cubic CoV in Pm3̄m, no. 221 was studied in PBEsol+SOC, where its density of states within about 0.4 eV of the Fermi level equals 1.228 states/eV per atom, its largest spin moment on one atom equals 1.209 μB and its largest orbital moment on one atom, in size equals 0.040 μB.

Sr4ZnCdP2As2 in Pm was studied in r2SCAN meta-GGA, where its volume equals 28.9 Å³ per atom.

CaMn2Sb2 in P21/m was studied in optB86b-vdW, where its density of states within about 0.2 eV of the Fermi level equals 0.761 states/eV per atom, its spin polarisation near the Fermi level equals -10.71 % and its largest spin moment on one atom equals 2.452 μB. In experiments on CaMn2Sb2 (P-3m1), the ordered moment is 3.46 μB (for Mn, neutron diffraction).

monoclinic Sn₅Te in C2/m, no. 12 was studied in r2SCAN+SOC, where its density of states within about 0.2 eV of the Fermi level equals 0.472 states/eV per atom.

Within GGA-PBEsol, trigonal Gd₃As₂Bi in P3̄m1, no. 164 is found to have a net magnetic moment of 3.49 μB per atom.

tetragonal NiPtAu₈ in P4/m, no. 83 was studied in EAM (force field), where its transverse speed of sound in a polycrystal equals 1.302 km/s and its elastic Debye temperature equals 173.6 K.

Y6Co4NiPd in I4/mmm (-1.2% uniaxial strain along [100]) was studied in HSE06 hybrid DFT, where its density of states within about 0.4 eV of the Fermi level equals 0.434 states/eV per atom, its spin polarisation near the Fermi level equals 16.87 %, its largest spin moment on one atom equals 1.585 μB, its energy relative to the unstrained cell equals 1.078 meV/atom and its uniaxial stress, positive in tension equals -1.478 GPa.

hexagonal MgScAu₂ in P6₃/mmc, no. 194 was studied in r2SCAN+SOC, where its density of states within about 0.2 eV of the Fermi level equals 0.598 states/eV per atom.

monoclinic RbSnInBr₄Cl₂ in C2, no. 5 ((001) biaxial strain, ε = -2.4%) was studied in GGA-PBEsol, where its energy relative to the unstrained cell equals 2.958 meV/atom and its mean in-plane stress, positive in tension equals -0.527 GPa.

cubic Ba₂TiTaO₆ in Fm3̄m, no. 225 was studied in r2SCAN+rVV10, where its density of states within about 0.2 eV of the Fermi level equals 0.228 states/eV per atom.

Rh in P63/mmc (+2% biaxial strain in the (0001) plane) was studied in r2SCAN meta-GGA, where its resistivity at 300 K equals 10.2 μΩ cm. In the lab, unstrained Rh (phase not stated) shows a resistivity of 4.3 μΩ cm (around room temperature).

Within GGA-PBEsol, tetragonal Be₂SSe in I4̄2d, no. 122 (at 4 GPa) is found to have a volume of 14.9 Å³ per atom.

Within r2SCAN meta-GGA, SnHgTeSe in Cm is found to have a density of 6.590 g/cm³, a mean distance to the nearest neighbour of 2.795 Å, a lattice constant a of 16.15 Å, a lattice constant b of 4.619 Å, a lattice constant c of 7.115 Å and a β of the conventional cell of 92.87 °.

monoclinic Au₂HgSiS₂Se₂ in C2, no. 5 was studied in vdW-DF2, where its volume equals 28.7 Å³ per atom.

Within SevenNet-0 (machine-learned potential), Zr2MgAl in Pmmm (remark: doubtful: it relaxed to a cell whose proportions differ from the given one's by over 8%) is found to have a volume of 20.7 Å³ per atom.

CsCl-type FeV (-3% biaxial strain parallel to (001), zero out-of-plane strain) was studied in r2SCAN meta-GGA (remark: doubtful), where its mean distance to the nearest neighbour equals 2.495 Å, its shortest distance from V to its first shell of neighbours equals 2.495 Å and its longest distance from V to its first shell of neighbours equals 2.495 Å.

Within HSE06 hybrid DFT, orthorhombic Hf₂TiCN₂ in Imm2, no. 44 is found to have a computed band gap of 0.00 eV.

orthorhombic MgCd₂ZnO₄ in Amm2, no. 38 was studied in r2SCAN meta-GGA (remark: without LO-TO splitting), where its highest zone-center phonon frequency equals 518 cm⁻¹.

Within r2SCAN+SOC, tetragonal NbZr₂CN₂ in I4mm, no. 107 is found to have a density of states within about 0.2 eV of the Fermi level of 0.311 states/eV per atom.

Within SevenNet-0 (machine-learned potential), orthorhombic Nb₂Sn in Cmmm, no. 65 (in the unit cell of Hf₂Sn) (remark: without LO-TO splitting) is found to have a highest zone-center phonon frequency of 176 cm⁻¹.

Within r2SCAN meta-GGA, rhombohedral Nb₂V₃Al in R3̄m, no. 166 ((112̄0) biaxial strain, ε = +1.2%) is found to have a lattice constant a of 4.936 Å, a lattice constant c of 13.29 Å, a density of 6.580 g/cm³, a mean distance to the nearest neighbour of 2.613 Å, a shortest distance from Nb to its first shell of neighbours of 2.872 Å and a longest distance from Nb to its first shell of neighbours of 3.326 Å.

rhombohedral PtN₂O₂ in R3̄m, no. 166 ((0001) biaxial strain, ε = +3%) was studied in MACE-MPA-0+D3(BJ) (machine-learned potential) (remark: doubtful: it relaxed to a cell whose proportions differ from the given one's by over 8%), where its volume equals 15.5 Å³ per atom.

orthorhombic Fe₂NiPd in Cmmm, no. 65 was studied in GGA-PBEsol, where its volume equals 12.1 Å³ per atom.

tetragonal AgScSe₂ in I4̄2d, no. 122 was studied in HSE06 hybrid DFT, where its formation energy equals -1.17 eV per atom.